Simulation summary

formula; space group; measured; method; result
Sr2Mg3InSn4; P-4m2; -; DFT-r2SCAN; "electrons per atom (filled shells, In 5s) 1.2; band centre from the Fermi level (filled shells, In 5s) -6.22 eV; electrons per atom (filled shells, In 5p) 2.2; band centre from the Fermi level (filled shells, In 5p) -3.86 eV; electrons per atom (filled shells, Sn 5s) 1.6; band centre from the Fermi level (filled shells, Sn 5s) -7.51 eV"
hexagonal perovskite caesium copper trichloride; P6122; ordered moment = 0.58 μB (hexagonal, for Cu, 4.2 K); r2SCAN+U+rVV10; "largest spin moment within a sphere 0.59 μB; best other order less best altermagnet -6.5 meV per magnetic atom"
Li3Nb7O19; P63/m; -; DFT-r2SCAN; "electron mass (in the ab plane) 1.2 m_e; electron mass (along c) 0.54 m_e"
plumbic oxide; I41/amd; PbO2 (P42/mnm): volume = 13.87 Å³/atom (diffraction); DFT-r2SCAN; volume 16 Å³/atom
SrGeI4; C2/m; -; r2SCAN+rVV10 shifted to the HSE06 gap; "onset of direct absorption at 1 per μm 3.25 eV; theoretical onset above band gap 0.29 eV; onset of direct absorption at 10 per μm 3.64 eV; direct absorption at 589 nm 0.00 per μm; efficiency of an ideal solar cell 0.5 μm thick by direct absorption 2.3 %"
AuGaSe2; Cc; -; r2SCAN+rVV10; "nearest neighbours (Ga–Se) 2.41 Å; nearest neighbours (Au–Se) 2.43 Å"
K5AuO2; Cmcm; -; r2SCAN+rVV10; "field gradient Vzz (O) -1.19 ×10²¹ V/m²; field gradient's asymmetry (O) 0.53; quadrupole coupling size (O) 0.739 MHz; highest NQR line (O) 0.211 MHz"
SrAgBr6; P-1; -; r2SCAN+rVV10; "electron mass (along [11−1]) 4.5 m_e; electron mass (at 19° from a) 19 m_e"
Ca3B2N4; Immm; -; r2SCAN shifted to the HSE06 gap; "theoretical onset above band gap 1.75 eV; onset of direct absorption at 10 per μm 4.57 eV; direct absorption at 589 nm 0.00 per μm; efficiency of an ideal solar cell 0.5 μm thick by direct absorption 2.6 %"
KAlP2S7; C2; -; DFT-HSE06; theoretical band gap 3.7 eV
Li2Pb3Br8; C2/m; -; r2SCAN+rVV10; "theoretical least direct gap 3.27 eV; theoretical band gap with spin-orbit coupling 2.74 eV"
Au3VTe4; P-43m; -; r2SCAN+rVV10; "mean Bader basin volume (Au) 27.0 Å³; mean Bader basin volume (V) 12.1 Å³; mean Bader basin volume (Te) 35.6 Å³"
CaPb(CO3)2; R-3; -; DFT-r2SCAN; "field gradient Vzz (C) 3.01 ×10²¹ V/m²; field gradient's asymmetry (C) 0.00; field gradient Vzz (O) 11.9 ×10²¹ V/m²; field gradient's asymmetry (O) 0.94; quadrupole coupling size (O) 7.34 MHz; highest NQR line (O) 1.96 MHz"
La4CoRu3Si4; P-4m2; -; DFT-r2SCAN; bulk modulus 66 GPa
BaAuInSn2; I4mm; -; DFT-r2SCAN; "absorption of a small sphere in water (400 to 700 nm) 16 μm²/μm³; absorption of a small sphere in water (700 to 1350 nm) 4.7 μm²/μm³"
MoTe4Br; P-1; -; r2SCAN+rVV10; "hole mass (at 17° from the normal to the ac plane) 0.71 m_e; hole mass (at 10° from [101]) 1.2 m_e; hole mass (at 24° from [10−1]) 1.7 m_e"
SrRh6GeSb3; P-6m2; -; DFT-r2SCAN; "interband ε2 (3 eV) 13; interband ε2 (5 eV) 6.9"
KZrVF7; Pnna; -; r2SCAN+U; magnetisation 0.25 T
SrIn2UBr8; P-1; -; r2SCAN+U; "field gradient Vzz (Sr) 4.55 ×10²¹ V/m²; field gradient's asymmetry (Sr) 0.91; quadrupole coupling size (Sr) 33.5 MHz; highest NQR line (Sr) 5.20 MHz; field gradient Vzz (In) 7.23 ×10²¹ V/m²; field gradient's asymmetry (In) 0.71"
Rb2RhAgH6; P-3m1; -; DFT-HSE06; "theoretical least direct gap 3.37 eV; theoretical band gap with spin-orbit coupling 3.35 eV"
Hf2Zn3In3; Pmmm; -; DFT-r2SCAN; bulk modulus 102 GPa
MnPd10; C2/m; -; DFT-r2SCAN; "magnetisation 0.55 T; spin polarisation at Fermi level -56 %"
Na3CeSn2S6; C2/m; -; DFT-HSE06; theoretical band gap 0.0 eV
AgInW2O8; C2/c; -; DFT-r2SCAN; "electrons per atom (filled shells, Ag 4d) 9.9; band centre from the valence band top (filled shells, Ag 4d) -1.27 eV; electrons per atom (filled shells, In 5s) 0.5; band centre from the valence band top (filled shells, In 5s) -6.69 eV; electrons per atom (filled shells, In 5p) 0.7; band centre from the valence band top (filled shells, In 5p) -5.20 eV"